First-principles data

[GGA-PBE] GeSi₄ in Cm, neutral interstitial Cu (Cuᵢ), 30-atom supercell, Si-rich conditions: E_f = 1.5 eV
[PBE+D3(BJ)] W₂MoVS₈ in Pmm2, Re substituting for W (Re_{W}) (site 1 of 2), sublattice concentration 1/4: electronic DOS in a window of about ±0.4 eV centered on the Fermi energy = 0.244 states/eV per atom
[HSE06@PBE] NaH in Fm-3m: calculated minimum vertical band gap = 5.815 eV
[GGA-PBEsol] Ni2AuAlSb2 in R3m, Sn substituting for Sb (4-fold site), 1 in 8: a = 4.168 Å, lattice parameter c = 20.93 Å, mean distance between the dopant and its 4 nearest neighbours = 2.547 Å, relative change in mean atomic volume = -0.123 %
[Stillinger-Weber (force field)] Zn₂SSe in P3m1: cell volume per atom = 21 Å³/atom
[SevenNet-0 (machine-learned potential)] HfTa2C3 in P-3m1 (remark: without LO-TO splitting): highest Γ-point phonon frequency = 591 cm-1
[GGA-PBEsol] Bi₆Te₆SeS₂, isolated sheet: mean distance to the closest neighbouring atom = 3.008 Å, thickness between the outermost atoms = 7.073 Å, a = 7.333 Å, average bond length from Se to its 6 closest atoms = 3.041 Å, average bond length from S to its 6 closest atoms = 2.998 Å
[SCAN] Bi2Sb2S3Te2Se in Cm, sheet, 2 layers: calculated minimum vertical band gap = 0.500 eV
[r²SCAN] Ga₂TeSe, isolated sheet (remark: doubtful): ionization energy = 5.4 eV
[rev-vdW-DF2] GeBrI in P3m1, isolated sheet, 2-layer stack (remark: doubtful): ionization energy = 5.8 eV
[WC] wurtzite aluminium antimonide, (11-20) face, 13.1 Å thick: calculated minimum vertical band gap = 1.214 eV [experiment: bulk AlSb (F-43m): smallest direct gap 2.22 eV]
[PET-MAD-S 1.6 (machine-learned potential)] FeSi-type osmium monosilicide in P2₁3, (001) face, 4.8 Å thick: γ_surf = 2.8 J m-2
[GGA-PBE] PtCoO2 in R-3m: electronic DOS in a window of about ±0.4 eV centered on the Fermi energy = 0.234 states/eV per atom
[GGA-PBEsol] Sc₂GaAlN₄ in P3m1, (11-20) face, 5.0 Å thick: ionization energy = 4.4 eV
[LAK] TaW in Cmmm, Mo substituting for W (Mo_{W}), doped with 6.25% molybdenum: electronic DOS in a window of about ±0.4 eV centered on the Fermi energy = 0.692 states/eV per atom
[BLYP] sodium yttrium sulfide in R-3m, (11-20) face, 6.0 Å thick: ionization energy = 4.0 eV